First-principles data

Q: What does HISS give for beta-dimagnesium silicide?
A: The theoretical electronic band gap at the HISS level is 0.72 eV and the theoretical HISS minimum direct gap minus fundamental gap is 2.19 eV.
In experiments on it, the band gap is 0.77 eV (extrapolated to 0 K).